- GeC (germanium carbide) in P3m1, no. 156, neutral Va_C defect (site 3 of 5), C-rich case, periodic cell with 30 atoms: MACE-MPA-0 (machine-learned potential) formation enthalpy 1.4 eV
- MoAs2 in C2/m, (100) surface, 7.9 Å film: DFT-r2SCAN average DOS within approximately ±0.2 eV of the Fermi level 0.615 states/eV per atom
- HfTaNbC3 in P3m1, Lu substituting for Hf, 1 in 4: DFT-PBE average DOS within approximately ±0.4 eV of the Fermi level 0.277 states/eV per atom
- CsGaS2-mC16, neutral Va_Cs defect, 32-atom simulation cell, with respect to the elemental phases: DFT-PBE formation enthalpy 3.6 eV
- LiCoF4(010) slab in P2_1/c, no. 14, slab thickness = 7.2 Å: DFT-PBE (remark: not the ground state) maximum site-projected spin moment 2.803 Bohr magnetons
- hcp gadolinium(0001) slab in P6_3/mmc, no. 194, slab thickness = 5.8 Å: MACE-MPA-0 (machine-learned potential) E_surf 0.8 J/m2
- CuSn3O4 in Pmm2, sheet, 2 layers: r2SCAN+rVV10 cleavage energy 0.4 J/m2
- MnNiP in P-62m, no. 189, neutral Mn_Ni defect, 27-atom simulation cell: DFT-PBE average outward relaxation of the first-neighbor shell around the defect -0.016 angstrom, max. displacement of host atoms 0.029 angstrom
- Y2ScGaN4 in R-3m, Ca substituting for Y, 1 in 8: DFT-r2SCAN lattice parameter a 3.306 angstrom, length of lattice vector c 31.70 angstrom, average of the 6 shortest interatomic distances from the doping site 2.429 angstrom, per-atom volume change ΔV/V_0 -0.035 %
- GaAlAsBi(11-20) slab in R3m, no. 160, slab thickness = 10.8 Å: PET-OMAD-S (machine-learned potential) E_surf 0.4 J/m2
- MoSSe in Cm, sheet, 2 layers: PBE+D3(BJ) cleavage energy 0.6 J/m2
- theta-alumina(001) slab, slab thickness = 10.9 Å: DFT-PBEsol E_surf 1.7 J/m2 [observed: Al2O3 (phase not stated): mean surface energy 0.905 J/m² (polycrystal)]
- Cd2V2O7 in C2/m, F substituting for O (site 1 of 3), 1 in 21: r2SCAN+rVV10 (remark: doubtful: it includes the strain energy of another functional's geometry) ΔE_sub 0.1 eV
- Nd2CuO4 (neodymium cuprate) in I4/mmm, no. 139: DFT-PBEsol formation energy -2.7 eV per atom
- NaLi3Cu4O4 in Imm2: DFT-PBEsol average volume per atom 12 Å³/atom
- Sc4O3S3 in R32, no. 155: DFT-r2SCAN calculated widest band gap in the vicinity of the Fermi level 1.755 eV, calculated HOMO-LUMO gap 1.755 eV
- Sc3Y2N5 in I4/mmm, (110) surface, 7.1 Å film: r2SCAN+D3(BJ)-ATM (remark: doubtful: it includes the strain energy of another functional's geometry) E_surf 1.3 J/m2
- MnP-type nickel monosilicide: DFT-r2SCAN formation energy -0.5 eV per atom [observed: formation enthalpy -20.5 kcal/mol (298 K)]
- delafossite CuInO2 in R-3m, (11-20) surface, 8.4 Å film: DFT-r2SCAN E_vac − E_CBM 4.0 eV
- BiSI (bismuth sulfoiodide) in Pnma, no. 62: DFT-PBE lattice parameter a 8.848 angstrom, unit-cell edge length b 4.196 angstrom, length of lattice vector c 11.36 angstrom [observed: a = 8.513, b = 4.176, c = 10.262 Å (powder X-ray diffraction, on the paper's own axes)]
- NbSi3C4 in P3m1, (11-20) surface, 4.7 Å film: DFT-PBEsol WF 4.6 eV
- wurtzite indium phosphide: DFT-PBEsol calculated smallest direct gap 0.392 eV [observed: InP (P63mc): band gap 1.42 eV (nanostructure, 300 K, photoluminescence)]
- HfO2 in P42/nmc, (100) surface, 5.3 Å film: PBE0@PBE calculated smallest direct gap 4.860 eV [observed: bulk HfO2 (monoclinic, P21/c): smallest direct gap 5.61 eV (powder, 300 K, diffuse reflectance)]
- LiI3O8 in P-4, no. 81: PBE0 calculated energy gap 5.0 eV
- rucklidgeite (PbBi2Te4) in R-3m, sheet, 2 layers: DFT (LDA) valence band maximum below the vacuum level 5.1 eV
- aurostibite (gold diantimonide), (001) slab, slab thickness = 13.3 Å: MACE-MPA-0 (machine-learned potential) E_surf 0.3 J/m2
- Pb6S5Se in C2/m, (100) surface, 12.8 Å film: LAK valence band maximum below the vacuum level 4.7 eV
- NaI (sodium iodide) in Fm-3m, no. 225, (110) slab, slab thickness = 11.3 Å: DFT-r2SCAN E_surf 0.2 J/m2
- IrPtSi2(010) slab in Pmc2_1, no. 26, slab thickness = 6.1 Å: DFT (LDA) WF 3.8 eV
- TiSiC2 in P3m1, P substituting for C (site 2 of 6), 1 in 24: DFT-r2SCAN ΔE_sub 1.4 eV
- wurtzite boron arsenide, neutral Va_As defect, B-rich case, periodic cell with 36 atoms: DFT (LDA) (remark: doubtful: it includes the strain energy of another functional's geometry) formation enthalpy 5.8 eV
- MgCd2Zn3O6 in Cm, no. 8, In_Cd defect (site 2 of 2), 1 out of 6: DFT-r2SCAN calculated widest band gap in the vicinity of the Fermi level 0.851 eV, calculated HOMO-LUMO gap 0.000 eV